Compound	Symmetry	Case	Method	Result	measured
La2Co2O3Se2	I4/mmm	-	r2SCAN meta-GGA	modulus of rigidity 47 GPa; Young's modulus E 119 GPa	-
Mn5O8	C2/m	-	r2SCAN+U, quasi-harmonic to first order	axial thermal expansivity d(ln c)/dT at 300 K from r2SCAN+U 7.0 ×10⁻⁶ K⁻¹	-
AlZn2AgTe4	I-42m	-	HSE06 hybrid DFT	computed band-gap energy 2.08 eV	-
platinum sesquisulfide	R-3m	-	optB86b-vdW	mean atomic volume 17.9 Å3/atom	-
germanium ditelluride	I-42d	-	rev-vdW-DF2	calculated density 5.52 g/cm^3; energy relative to competing phases 99 meV/atom; electronic DOS g(EF) 0.11 per eV per atom	-
cadmium metagermanate ilmenite	R-3	(0001) surface plane	r2SCAN meta-GGA	surface energy 0.74 J/m²	-
La3PN5	P3m1	-	r2SCAN+rVV10	calculated density 6.22 g/cm^3; energy relative to competing phases 211 meV/atom; cohesive energy 5.73 eV atom⁻¹	-
CaY2BeO5	P21/c	-	r2SCAN meta-GGA	computed band-gap energy 4.00 eV	-
C14 TiZn2	P63/mmc	(0001) surface	DFT (PBEsol)	surface energy 1.83 J/m²	-
Fe3Mn13	Amm2	-	r2SCAN meta-GGA	net magnetization 0.36 μ_B/atom	-
VMnGa5	Cmmm	(100) surface	r2SCAN meta-GGA	surface energy 1.17 J/m²	-
Al10Fe2Ce	Cmcm	-	r2SCAN meta-GGA	mean atomic volume 15.6 Å3/atom	-
ZnCd2Se3	Cmc2_1	-	HSE06+D3	net magnetization 0.00 μ_B/atom	-
P4O7Se	P-1	-	HSE06+D3	mean atomic volume 15.5 Å3/atom	-
Mn2LuSi2	I4/mmm	-	r2SCAN meta-GGA	E_f -0.61 eV atom⁻¹	-
FeTi3As2	P-4m2	-	r2SCAN meta-GGA	calculated density 6.40 g/cm^3; energy relative to competing phases 45 meV/atom; cohesive energy 4.88 eV atom⁻¹; electronic DOS g(EF) 0.58 per eV per atom	-
Ruddlesden-Popper ZrBa2S4	-	-	HSE06 hybrid DFT	computed band-gap energy 1.38 eV	-
Zr2SnC MAX phase	P63/mmc	-	r2SCAN meta-GGA	E_f -0.88 eV atom⁻¹	-
Al2Ga2Mn3	Cmmm	(010) surface plane	r2SCAN meta-GGA	surface energy 1.11 J/m²	-
CoNb3S6	P6322	-	r2SCAN meta-GGA	energy of the lowest non-altermagnetic order relative to the lowest altermagnetic order -25.1 meV per magnetic atom	-
Ti2NbMo2	R-3m	-	revTPSS	calculated density 7.83 g/cm^3; electronic DOS g(EF) 1.20 per eV per atom	-
Y2VO5	C2/c	-	r2SCAN+U	modulus of rigidity 50 GPa; Young's modulus E 127 GPa	-
sodium tetratellurite	P-1	(-111) surface plane	r2SCAN meta-GGA	surface energy 0.32 J/m²	-
CsCl-type ZnMn	-	-	PBEsol+DMFT at 600 K with a fixed double counting, paramagnetic	DMFT spectral gap in the paramagnetic state 0.0 eV; largest DMFT instantaneous local moment m_inst along the spin quantisation axis 3.40 μB; largest dynamically screened local magnetic moment along a single axis in the paramagnetic phase (DMFT) 3.20 μB	-
lithium gadolinium molybdate	P2/c	-	r2SCAN+U	E_f -2.48 eV atom⁻¹	-
IrNiCa2O6	P2_1/c	-	r2SCAN meta-GGA	E_f -1.95 eV atom⁻¹	-
AsF5	P63/mmc	(11-23) surface	r2SCAN+rVV10	surface energy 0.13 J/m²	-
Ge3Se4	P2_12_12_1	start: HSE06	derived from G0W0@HSE06	G0W0 correction to the HSE06 band gap 0.40 eV	-
LaCoGe2	Cmcm	-	r2SCAN meta-GGA	mean atomic volume 19.4 Å3/atom	-
oP10-iron tetraboride	-	-	r2SCAN meta-GGA	compression modulus 283 GPa	bulk modulus 252 GPa (orthorhombic Pnnm, 300 K, single crystal X-ray diffraction in diamond anvil cell)
Fe13Ti7O30	P1	element: Fe	PBEsol+U+V	mean U_LR 7.04 eV; average metal–ligand intersite Hubbard V from linear response 1.03 eV; d-orbital contribution to the valence band maximum from PBEsol+U+V 45 %	-
GaZn2CuTe4	I-42m	(102) surface plane	r2SCAN meta-GGA	surface energy 0.36 J/m²	-